Computed values

## alpha-lithium oxide, +2.4% equibiaxial strain in (111), other strain components zero
PW91 results
calculated E_g (direct): 5.037 eV

## GaSbBP3 [P3m1], on the lattice of GaAlBP3
PBEsol results
mean NN distance: 2.134 Å
mean distance d_avg of the 4 nearest atoms from the Sb site: 2.537 Å

## Co2P [Fm-3m]
r2SCAN results
resistivity ρ at 300 K: 4.6 μΩ cm

## fluorite-type silica
r2SCAN+D4 results
remark: doubtful: it includes the strain energy of another functional's geometry
ΔH_f: -1.78 eV/atom
expt.: SiO2 (phase not stated): formation enthalpy -910.9 kJ/mol, or -3.147 eV/atom (298.15 K, solid)

## HfNiGe [F4̄3m]
WC results
ΔH_f: -0.80 eV/atom

## ordered Ba₀.₂₅Ca₀.₇₅S [Pm3̄m]
PBEsol results
volume per atom: 25.2 Å^3/atom

## NaCl-type tin arsenide
PBEsol results
a-axis length: 5.712 Å
theoretical density: 6.901 g/cm^3
mean NN distance: 2.856 Å
minimum first-shell distance around Sn: 2.856 Å
distance from Sn to its farthest first-shell neighbor: 2.856 Å
expt.: a = 5.68 Å (rock-salt)

## zinc-blende gallium phosphide, P = 0.5 GPa
PBE0@PBE results
calculated E_g (direct): 3.546 eV
expt.: GaP (F-43m) at ambient pressure: smallest direct gap 2.78 eV (298 K, at zone centre)

## Zr₂TaWN₂ [P4mm]
PBE results
near-Fermi-level density of states (DOS, window half-width ≈ 0.2 eV): 0.870 states/eV per atom

## TaGe₃ [I4/mmm]
LDA results
volume per atom: 16.6 Å^3/atom

## rock-salt BaO [Fm-3m], at 1.5 GPa
PET-OMAD-S (machine-learned potential) results
arithmetic mean of the Voigt and Reuss shear moduli: 39.19 GPa
E_Hill: 100.7 GPa
C11: 145.4 GPa
C12: 44.34 GPa
C44: 33.02 GPa
Poisson's ratio ν_H in the Hill approximation: 0.285
expt.: BaO (Fm-3m) at ambient pressure: C11 126 GPa, C12 48.1 GPa (single crystal, 293 K, ultrasonic), C44 35.5 GPa (single crystal, 293 K, ultrasonic); BaO (rock salt, Fm-3m) at ambient pressure: shear modulus 36.79 GPa (296 K, adiabatic, Hill average of single-crystal constants, ultrasonic pulse), Poisson's ratio 0.297 (298 K, adiabatic, Hill average of single-crystal constants, ultrasonic pulse)

## NbSe [Pm-3m]
PBEsol results
Poisson's ratio ν_H in the Hill approximation: 0.328
polycrystalline P-wave velocity: 5.444 km/s
aggregate shear-wave velocity V_S: 2.753 km/s
Debye temperature derived from elastic moduli: 334.7 K

## tetragonal platinum(II) sulfide, biaxial ε_∥ = -4.5%, (001) plane
GFN1-xTB (tight binding) results
remark: doubtful: it relaxed to a cell whose proportions differ from the given one's by over 8%
volume per atom: 17.9 Å^3/atom
expt.: unstrained PtS (P42/mmc): volume 18.36 Å³/atom (diffraction)

## Ti2CS [P63/mmc]
PBEsol results
ΔH_f: -1.40 eV/atom

## MgGeAs₂ (magnesium germanium arsenide) [R3̄m]
r2SCAN results
ΔH_f: -0.11 eV/atom

## zinc-blende ZnS, biaxial ε_∥ = +1%, (001) plane
PBEsol results
theoretical density: 4.174 g/cm^3
mean NN distance: 2.327 Å
minimum first-shell distance around Zn: 2.327 Å
distance from Zn to its farthest first-shell neighbor: 2.327 Å
out-of-plane strain normal to (001): -1.222 %
expt.: unstrained ZnS (cubic, F-43m): density 4.08 g/cm³

## Au [Fm-3m]
EAM (force field) results
bulk modulus B: 167 GPa
expt.: bulk modulus 173.2 GPa (fcc, 293 K)

## cubic potassium tantalate, +1.5% equibiaxial strain in (001), other strain components zero
PBEsol results
mean NN distance: 2.177 Å
minimum first-shell distance around Ta: 1.995 Å
distance from Ta to its farthest first-shell neighbor: 2.025 Å

## TaHfN [P4/nmm]
PET-OMAD-S (machine-learned potential) results
volume per atom: 14.1 Å^3/atom

## B₃N₂P [Imm2]
PET-OMAD-S (machine-learned potential) results
arithmetic mean of the Voigt and Reuss shear moduli: 214.0 GPa
E_Hill: 505.7 GPa
Poisson's ratio ν_H in the Hill approximation: 0.182
Vickers hardness (empirical model): 32.31 GPa
polycrystalline P-wave velocity: 12.87 km/s
aggregate shear-wave velocity V_S: 8.029 km/s

## rhombohedral aluminum carbide
PBE results
volume per atom: 11.7 Å^3/atom
expt.: volume 11.42 Å³/atom (diffraction)

## D022 vanadium trialuminide, +3% uniaxial strain parallel to [110]
r2SCAN results
avg. transverse strain ε_T: -0.331 %

## Mg₂NiAgSb₂ [P4̄m2]
LDA results
remark: doubtful: the cell and its end members may not have kept one structure
energy relative to the composition-weighted average of MgNiSb and MgAgSb in their F4̄3m forms: -3.428 meV/atom

## Ba₂InVO₆ [Fm3̄m]
SevenNet-l3i5 (machine-learned potential) results
lowest q = 0 optical phonon frequency ν_opt (minus sign if imaginary): 100.4 cm^-1

## AlB₂ (aluminum diboride) [P6/mmm]
AM05 results
volume per atom: 8.4 Å^3/atom

## KScO₂ [R3̄m]
PBEsol results
calculated E_g (direct): 4.073 eV

## zinc-blende ZnSe, biaxial ε_∥ = -1%, (111) plane
HSEsol results
calculated E_gap: 2.40 eV
expt.: unstrained ZnSe (F-43m): band gap 2.7 eV (bulk)

## ordered Sn₀.₅Si₀.₅O₂ [I4̄], -2.4% uniaxial strain parallel to [001]
r2SCAN results
calculated E_gap: 3.95 eV

## ZnCSe₃ [R3̄c]
mBJ results
calculated E_g (direct): 1.079 eV

## TiWN [P3m1]
WC results
calculated E_gap: 0.00 eV

## CaAl2Ga2 [P-3m1], on the lattice of CaAl2Si2
PBEsol results
calculated E_gap: 0.00 eV

## Sc2GaN3 [P-3m1], on the lattice of Sc2InN3
PBEsol results
calculated E_g (direct): 1.921 eV